{"formula": "YAu3Zn2", "sg": "Pnma", "xc": "r2SCAN meta-GGA", "volume [A^3/atom]": 19.6}
{"formula": "CsHgBr3", "sg": "C2/c, #15", "xc": "HSE06 hybrid DFT", "calculated minimum direct band gap [eV]": 2.21, "measured": "CsHgBr3 (trigonal noncentrosymmetric, P32): band gap 3.0 eV (powder, UV-vis diffuse reflectance)"}